DFT results

With hybrid DFT (HSE06), we obtain for the (001) surface of Pt3Cu4 (space group C2/m) (12.2 Å film) a work function of 4.7 eV.
Calculations on a neutral B interstitial in SrNi3Si2 (space group P63/mmc) (36-atom cell, from the pure elements) with mBEEF (remark: doubtful: it includes the strain energy of another functional's geometry) yield an E<sub>form</sub> of 1.8 eV.
Experimentally, TiTe2 (1T-CdI2 type, P-3m1) has a work function of 5.5 eV ((001) face, very-low-energy electron diffraction). Calculations on a nanosheet of titanium ditelluride (TiTe<sub>2</sub>) (space group R-3m, no. 166) (2 layers thick) with r2SCAN+D3(BJ) yield a work function of 5.0 eV.
With HISS, we obtain for a Ti<sub>2</sub>GeO<sub>6</sub>(001) slab (space group P4<sub>2</sub>/mnm, no. 136) (8.8 Å thick) a theoretical energy band gap of 4.0 eV.
Calculations on the (100) surface of CsLiI2 (space group P4/nmm) (11.0 Å film) with hybrid DFT (HSE06) yield an electron affinity (EA) of 1.6 eV.
Measurements on AgGaSSe (alloy, I-42d) find a band gap of 2.33 eV (nanostructure, UV-vis absorption edge extrapolation). Calculations on AgGaSSe (space group I2<sub>1</sub>2<sub>1</sub>2<sub>1</sub>, no. 24) with hybrid DFT (HSE06) yield a theoretical maximum gap around the Fermi energy of 1.833 eV and a theoretical highest occupied to lowest unoccupied eigenvalue gap of 1.833 eV.
Calculations on the (010) surface plane of calcium yttrium telluride (CaY<sub>2</sub>Te<sub>3</sub>) (space group Immm, no. 71) (12.2 Å thick) with mBEEF (remark: doubtful: it includes the strain energy of another functional's geometry) yield a specific surface energy of 0.3 J m-2.
With DFT (PBEsol), we obtain for a neutral Al antisite on the In site in Zr-In-Al compound Zr<sub>6</sub>InAl (space group Pm-3, no. 200) (supercell of 32 atoms) a density of states N(E) averaged over approximately E<sub>F</sub> ± 0.4 eV of 1.118 states/eV per atom.
Calculations on BaMgPt2In (space group I-4m2) with SOGGA (remark: doubtful: it includes the strain energy of another functional's geometry) yield a formation energy per atom of -0.6 eV atom⁻¹.
Calculations on the Co-Pt-Ni compound CoPtNi<sub>5</sub> (space group R3m, no. 160) with EAM (force field) (remark: without LO-TO splitting) yield an ω<sub>max</sub>(Γ) of 310 cm⁻¹.
With mBEEF, we obtain for a neutral vacancy on the Mo sublattice (site 2 of 3) in zirconium titanium molybdenum nitride (Zr<sub>2</sub>TiMo<sub>3</sub>N<sub>6</sub>) (space group P312, no. 149) (36 atoms per supercell, pure elements as reference) (remark: doubtful: it includes the strain energy of another functional's geometry) an E<sub>form</sub> of 2.3 eV.
With DFT (LDA), we obtain for a neutral vacancy on the Zr sublattice in Zr-Nb-W compound ZrNbW<sub>4</sub> (space group F-43m, no. 216) (supercell of 24 atoms) a density of states N(E) averaged over approximately E<sub>F</sub> ± 0.4 eV of 0.606 states/eV per atom.